Simulation summary

| Compound | Space group | Case | expt. | Functional | Result |
|---|---|---|---|---|---|
| CoFe6Si | No. 166 | - | - | r²SCAN with spin-orbit coupling, self-consistent | magnetic anisotropy energy density K calculated self-consistently with r²SCAN 0.99 MJ/m³; self-consistent r2SCAN magnetic anisotropy energy per magnetic atom 0.081 meV |
| MnP-type NiSi | Pnma | - | NiSi (Pnma): Young's modulus = 132 GPa (average in polycrystalline thin film) | DFT (r2SCAN) | shear modulus of elasticity 93 GPa; elastic modulus (E) 239 GPa |
| Bi2Sn2Te2S3 | P-3m1 | - | - | AFQMC on cohesion (against r²SCAN+rVV10) | AFQMC correction to the cohesive energy -0.01 eV atom⁻¹ |
| pyrochlore Mn2Lu2O7 | - | - | - | DFT (r2SCAN) | D_calc 8.08 g/cc; formation energy ΔE_cp relative to the most competing phases -81 meV/atom; cohesive energy E_c 6.11 eV atom⁻¹ |
| Pd5PbAs | P4/mmm | - | - | DFT (PBEsol) | heat of formation -0.36 eV atom⁻¹ |
| Al3FeSc4 | No. 123 | - | - | DFT (r2SCAN) | heat of formation -0.36 eV atom⁻¹ |
| MnZn3S4 | No. 121 | (102) facet | - | DFT (r2SCAN) | ionisation energy 6.02 eV |
| Al5Rh2 | No. 194 | - | - | DFT (r2SCAN) | D_calc 5.35 g/cc; formation energy ΔE_cp relative to the most competing phases -35 meV/atom; cohesive energy E_c 4.92 eV atom⁻¹; density of states at the Fermi energy 0.08 per eV per atom |
| VZrGe | No. 139 | - | - | DFT (r2SCAN) | bulk elastic modulus 132 GPa |
| Mn2KN2 | No. 139 | - | - | DFT (r2SCAN) | D_calc 3.88 g/cc; formation energy ΔE_cp relative to the most competing phases 32 meV/atom; cohesive energy E_c 3.81 eV atom⁻¹; density of states at the Fermi energy 0.82 per eV per atom |
| sodium hexahydroaluminate | No. 14 | (001) facet | - | DFT (r2SCAN) | surface formation energy 0.42 J m-2 |
| VAlCa2O5 | No. 46 | - | - | hybrid DFT (HSE06) | calculated band gap 2.67 eV |
| HgCu4Sm | No. 216 | - | - | DFT (r2SCAN) | bulk elastic modulus 115 GPa |
| CdNaAs | No. 129 | - | - | DFT (r2SCAN) | net magnetization 0.00 Bohr magnetons per atom |
| pyrophanite (manganese metatitanate) | - | - | bulk modulus = 170 GPa | r²SCAN+U, Reuss's bound at 300 K | K_R (300 K, r2SCAN+U) 166.0 GPa |
| ZnSiAsP | No. 9 | - | - | r²SCAN+rVV10 | heat of formation -0.33 eV atom⁻¹ |
| OsBiSr2O6 | No. 12 | - | - | DFT (r2SCAN) | net magnetization 0.00 Bohr magnetons per atom |
| Rb2Ba2O3 | C2/m | - | - | DFT (r2SCAN) | shear modulus of elasticity 13 GPa; elastic modulus (E) 35 GPa |
| Gd3ScO6 | Ia-3 | - | - | hybrid DFT (HSE06) | net magnetization 0.00 Bohr magnetons per atom |
| InMg2CuSe4 | No. 121 | light: 638, lifetime: 1, gap: HSE06, bands: semilocal | - | a photovoltaic cell's simulation (drift-diffusion, with HSE06's gap and AMSET on r²SCAN's bands) | laser power converter efficiency at a wavelength of 638 nm 51.8 %; open-circuit photovoltage under laser excitation at 638 nm 1.38 V; short-circuit current per unit incident power under 638 nm laser illumination 490 mA/W; FF (laser, λ = 638 nm) 76 % |
| HfFe4As2 | P42/mnm | - | - | PBEsol+DMFT at 600 K with a fixed double counting, paramagnetic | DMFT gap in the paramagnetic phase 0.0 eV; m*/m_DFT from DMFT 2.70; electronic specific heat coefficient γ per formula unit from dynamical mean-field theory 111.6 mJ/(mol K²); largest unscreened (instantaneous) local moment along one axis within DMFT 2.10 μB; maximum persistent local magnetic moment along one axis in the paramagnetic state (DMFT) 1.20 μB |
| RuZnO4 | No. 13 | without spin polarization | - | DFT (r2SCAN) | D_calc 6.05 g/cc; cohesive energy E_c 4.28 eV atom⁻¹; density of states at the Fermi energy 0.585 per eV per atom |
| FeO | C2/c | (101) surface | - | DFT (r2SCAN) | surface formation energy 0.45 J m-2 |
| Sr5Sb2O2 | No. 46 | (100) facet | - | DFT (r2SCAN) | surface formation energy 0.53 J m-2 |